When Co5PdNi4 (P3m1) (-2.25% biaxial strain in the (0001) plane, other dimensions held) is calculated with EAM (force field), the strain energy is 16.73 meV/atom and the ⟨σ_∥⟩ (tension positive) is -11.03 GPa. We ran HSEsol on NbPb2ScO6 (#38) ((100) in-plane biaxial strain of +2%, no out-of-plane cell relaxation) and found that its calculated energy band gap is 3.86 eV. Experimentally, unstrained NbPb2ScO6 (alloy, Pm-3m) has a band gap of 3.2 eV (optical absorption edge). When Cd6S2SeTe3 (Cm) (-2% biaxial strain in the (001) plane) is calculated with PET-MAD-S 1.6 (machine-learned potential), the atomic volume is 30.1 Å^3/atom. We ran PBE on V8YNdB2 (#191) and found that its E_f is 0.04 eV/atom. When PdBi (#194) is calculated with SCAN (remark: doubtful: it includes the strain energy of another functional's geometry), the structural energy difference relative to the Cmc21 form is -69.76 meV/atom. We ran PBEsol on In2Si2O7 (#12) and found that its E_f is -2.35 eV/atom. When ordered InSb0.25As0.75 (#215) is calculated with PBE, the atomic volume is 31.0 Å^3/atom. We ran r²SCAN on ω-Ta (P6/mmm) and found that its atomic volume is 18.5 Å^3/atom. Experiment gives Ta (P-421m) a volume of 18.34 Å³/atom (diffraction).